Computed values

| Formula | Space group | System | Functional | Remark | Maximum zone-center phonon frequency (no LO-TO splitting) [cm^-1] | measured |
|---|---|---|---|---|---|---|
| B2 ScAl | Pm-3m | ε_biax = -1.5% in the (001) plane, all other strains zero | optB88-vdW | without LO-TO splitting | 281 | - |
| ordered Sc0.5Al0.5N | P4/mmm | uniaxially strained by +1% along [100] | PBEsol | without LO-TO splitting | 636 | - |
| NbSiAs | P4/nmm | - | PBEsol | without LO-TO splitting | 428 | - |
| HfWSe2Te2 | P2/m | - | MACE-MPA-0 (machine-learned potential) | without LO-TO splitting | 193 | - |
| La-Au compound LaAu | Cmcm | - | r2SCAN | without LO-TO splitting | 122 | - |
| hcp Au | - | under +1.8% shear between [1-100] and [0001] | EAM (force field) | without LO-TO splitting | 114 | - |
| ordered Hf0.2Zr0.8N | R-3m | - | PET-MAD-S 1.6 (machine-learned potential) | without LO-TO splitting | 492 | - |
| GeBi2Te4 | I-4m2 | - | PET-MAD-S 1.6 (machine-learned potential) | without LO-TO splitting | 111 | GeBi2Te4 (R-3m): highest zone-centre phonon = 159.8 cm⁻¹ (single crystal, 4 K, Raman scattering) |
| YInN2 (yttrium indium nitride) | P4/nmm | biaxially strained by +0.75% in the (001) plane | PBE | without LO-TO splitting | 590 | - |
| LaTiAsO6 | P312 | - | SevenNet-l3i5 (machine-learned potential) | without LO-TO splitting | 662 | - |
| Ni-Cu-Al compound NiCu2Al | R3m | - | MACE-MPA-0 (machine-learned potential) | without LO-TO splitting | 318 | - |
| ordered Sn0.25Si0.75 | P3m1 | - | LDA | without LO-TO splitting | 468 | - |
| In3GaAl2N6 (indium gallium aluminum nitride) | P3m1 | - | PET-OMat-S (machine-learned potential) | without LO-TO splitting | 741 | - |
| α-Ti | P63/mmc | +1.5% uniaxial strain along [1-100] | LDA | without LO-TO splitting | 202 | - |
| ordered InSe0.5S0.5 | R3m | - | PBE+D3(BJ) | without LO-TO splitting | 262 | - |
| InGaAlP3 | P3m1 | - | PET-OMat-S (machine-learned potential) | without LO-TO splitting | 423 | - |
| NbAlB4 (niobium aluminum boride) | Pmmm | - | PET-OMat-S (machine-learned potential) | without LO-TO splitting | 944 | - |
| GeSSe | P3m1 | - | rev-vdW-DF2 | without LO-TO splitting | 336 | - |
| AgO4I | I-42m | - | revPBE+D3(BJ) | without LO-TO splitting | 695 | - |
| Ti2TaNbN4 | P2/m | - | PET-MAD-S 1.6 (machine-learned potential) | without LO-TO splitting | 565 | - |
| Bi2CoFeO6 | R3 | - | MACE-MPA-0 (machine-learned potential) | without LO-TO splitting | 418 | - |
| Sc2TaNbO8 (scandium tantalum niobium oxide) | P2 | - | SevenNet-0 (machine-learned potential) | without LO-TO splitting | 782 | - |
| K2NaAlF6 | Fm-3m | +2% biaxial strain in the (110) plane | PBEsol | without LO-TO splitting | 580 | unstrained K2NaAlF6 (Fm-3m): highest zone-centre phonon = 590 cm⁻¹ (infrared band) |
| ScBAl2N4 | P-42m | - | PBEsol | without LO-TO splitting | 767 | - |
| HfTiCN | P4/mmm | constrained to the HfZrCN lattice | PET-OMAD-S (machine-learned potential) | without LO-TO splitting | 586 | - |
| InBNAs | R3m | - | PET-OMat-S (machine-learned potential) | without LO-TO splitting | 921 | - |
| HfTiSi2O8 | I-4m2 | constrained to the HfZrSi2O8 lattice | PBE | without LO-TO splitting | 955 | - |
| Cd3SSeTe | P3m1 | - | PW91 | without LO-TO splitting | 259 | - |
| β-MoGe2 | I4/mmm | -0.5% biaxial strain in the (001) plane | PET-OMat-S (machine-learned potential) | without LO-TO splitting | 242 | - |
| MoSeTe | - | 2D slab, in-plane εxx = εyy = +1.2% | PBEsol | without LO-TO splitting | 324 | - |
| Li-Ag-Ga compound LiAgGa2 | Fm-3m | - | PBEsol | without LO-TO splitting | 296 | - |
| Mo-Ru-Al compound MoRu2Al | Fm-3m | constrained to the TaRu2Al lattice | MACE-MPA-0 (machine-learned potential) | without LO-TO splitting | 273 | - |